Simulation summary

With DFT-r2SCAN, we obtain for InS(010) surface in No. 58 (5.3 Å thick) (remark: doubtful: it includes the strain energy of another functional's geometry) an E_surf of 0.85 J/m2. With DFT-PBE, we obtain for Al2InSb3 in No. 156 a lattice constant a of 4.499 Å, a lattice parameter c of 11.02 Å, a ρ of 4.590 g/cm³, an average nearest-neighbor distance ⟨d_NN⟩ of 2.720 Å and a minimum atomic pair distance r_min of 2.686 Å. Calculations on Mg2AsI in R3m with DFT-PBE (remark: doubtful) yield a direction-averaged hole mass m_h (harmonic mean) of 0.335 mₑ. With rev-vdW-DF2, we obtain for Sr2NiMoO6 in I4/m a maximum spin magnetic moment on a single atom of 1.542 μB. In experiments on it, the ordered moment is 1.88 μB (for Ni, 20 K, neutron powder diffraction).